Simulation summary

[DFT-PBE] CdSiN₂ [No. 160], Cu incorporated on the Cd sublattice, 1 of 7 replaced: a = 3.136 Å, lattice parameter c = 17.44 Å, mean distance between the dopant and its 4 nearest neighbours = 2.116 Å, relative change in volume per atom = -1.366 %
[DFT-PBEsol] KO4Cl [Pnma]: a = 8.831 Å, b-axis lattice constant = 5.653 Å, lattice parameter c = 7.265 Å, crystallographic density D_x = 2.538 g/cc, mean NN distance = 1.689 Å, minimum distance between any two atoms = 1.453 Å; vs observed: a = 8.82 Å (oP24, on the paper's own axes), density = 2.5298 g/cm³ (orthorhombic, 298 K)
[DFT (r2SCAN)] WRu₃O₈ [No. 47]: a = 3.069 Å, b-axis lattice constant = 6.443 Å, lattice parameter c = 6.507 Å
[DFT (r2SCAN)] Ta₂Nb₃VN₆ [No. 156]: a = 2.921 Å, lattice parameter c = 17.05 Å
[DFT-PBEsol] Ba₂PdO₃ [No. 71]: a = 3.823 Å, b-axis lattice constant = 4.082 Å, lattice parameter c = 13.22 Å; vs observed: a = 3.836, b = 4.08, c = 13.335 Å (diffraction, on the paper's own axes)
[DFT-PBEsol] Ag₂ZnSnO₄ [No. 164]: a = 3.199 Å, lattice parameter c = 12.55 Å
[DFT (r2SCAN)] ordered Ge₁.₅Si₁.₅N₄ [No. 44], Al incorporated on the Ge sublattice (4-fold site), 1 of 6 replaced: a = 5.643 Å, b-axis lattice constant = 5.634 Å, lattice parameter c = 7.996 Å, mean distance between the dopant and its 4 nearest neighbours = 1.872 Å, relative change in volume per atom = 0.236 %
[DFT-PBE] MAX-phase niobium gallium carbide: a = 3.142 Å, lattice parameter c = 13.61 Å; vs observed: a = 3.13 Å (H phase (Cr2AlC type))